First-principles data

| compound | space group | case | functional | remark | result | lab value |
|---|---|---|---|---|---|---|
| CuLiO2(100) surface | C2/m | slab thickness = 5.0 Å | DFT (PBEsol) | doubtful | computed smallest direct gap 0.704 eV | - |
| TiGe | P63/mmc | (0001) surface, 12.7 Å film | r2SCAN meta-GGA | - | computed E_g 0.0 eV | - |
| RuBr3 | P63/mcm | - | PBE+D3(BJ) | - | a 6.416 angstrom; c-axis lattice parameter 5.833 angstrom | a = 6.487, c = 5.859 Å (293 K, diffraction) |
| Sc2InN3 | P-3m1 | S substituting for N (next to 6 Sc), 1 in 12 | DFT (PBEsol) | - | substitution energy E_sub 1.3 eV | - |
| Sr2HfZrO6 | C2/m | neutral Li interstitial, 30-atom cell, from the pure elements | SevenNet-0 (machine-learned potential) | - | E_f 1.8 eV | - |
| SnCu3 | Pmmn | - | DFT-LDA | - | DOS within ~0.4 eV of E_F 0.273 states/eV per atom | - |
| NbTaO5(010) surface | P21/m | slab thickness = 3.8 Å | DFT (PBEsol) | - | surface energy γ 0.6 J m-2 | - |
| ordered AlTe0.5Se0.5 | P-6m2 | - | MACE-MPA-0+D3(BJ) (machine-learned potential) | - | V/N 27 A^3/atom | - |